Computed values

BaLaMgRuO6 [I-4] by r2SCAN meta-GGA => maximum atomic magnetic moment μ_max 1.54 μB, volume magnetization μ_0M 0.00 T, min(E_non-FM) − E_FM -32 meV per magnetic atom
Ca17CuMo5ReO36 [P1], (110) surface by r2SCAN meta-GGA (remark: may be polar) => surface energy per unit area 0.97 J/m2
Na2PdC2 [P-3m1] by the study of doping limits (r2SCAN, against HSE06's band edges) => p-type pinning energy relative to the VBM 1.45 eV, n-type doping limit below the CBM -1.73 eV
BTe [P6₃/mmc] by r2SCAN+rVV10 => atomic volume 20.9 Å3/atom
Ag₄AuRu₃(SO₄)₈ [P1̄], (101) surface plane by r2SCAN meta-GGA => surface energy per unit area 0.45 J/m2
Ba₄Sr₄Ca₄H₅F₁₉ [P3m1], Na_Ca by r2SCAN, against HSE06's band edges => E_C − E_D 2.25 eV, ionisation energy of the defect's deepest level with respect to the closer band edge 2.25 eV, acceptor ionisation energy (E_A − E_V) 2.65 eV
La₄HfN₅ [R3̄m], (101̄7) surface plane by r2SCAN meta-GGA => surface energy per unit area 0.76 J/m2
MnFe₄Hg [P4/nmm], (001) surface plane by RPBE => E_ads(O) from RPBE 2.29 eV
La₉ThAl₂N₅ [P4/mmm] by GGA-PBEsol => atomic volume 23.1 Å3/atom
MgInAsTe [P3m1], temperature: 300, doping: 19 by r2SCAN's bands with HSE06's correction to the gap (with spin-orbit coupling) => theoretical band gap with SOC (negative for band overlap) 0.79 eV
CuAgAu₂ [P4/mmm] by r2SCAN meta-GGA => magnetic moment 0.00 μ_B/atom
Re₅RuN₂ [Pmm2] by r2SCAN meta-GGA => shear modulus μ 213 GPa, modulus of elasticity 545 GPa
Y₃NiAl₃TiO₁₂ [Ia3̄] by r2SCAN meta-GGA (remark: the magnetic order is undecided) => maximum atomic magnetic moment μ_max 1.67 μB, volume magnetization μ_0M 0.10 T, min(E_non-FM) − E_FM 0.0 meV per magnetic atom
Hf₆Be₂PbSi₄Te₂ [Cmmm] by r2SCAN+rVV10 => crystal density 9.99 g cm⁻³, energy above the convex hull of competing phases 29 meV/atom, cohesive energy 5.75 eV atom⁻¹, DOS(E_F) 0.30 per eV per atom
MgNi₈Pt₁₉Ag₆Au₂ [P3̄m1] by r2SCAN meta-GGA => E_form -0.14 eV atom⁻¹
tetragonal barium dioxide [I4/mmm] by HSE06 hybrid DFT => atomic volume 16.6 Å3/atom; vs experiment: volume 16.52 Å³/atom (diffraction)